PBEsol run on cadmium(II) chloride (space group R-3m), on the lattice of CdBr2 finished: computed Eg (direct) = 3.433 eV [lab value: unstrained CdCl2 (R-3m): band gap 6.4 eV (single crystal, near-normal-incidence reflectance)]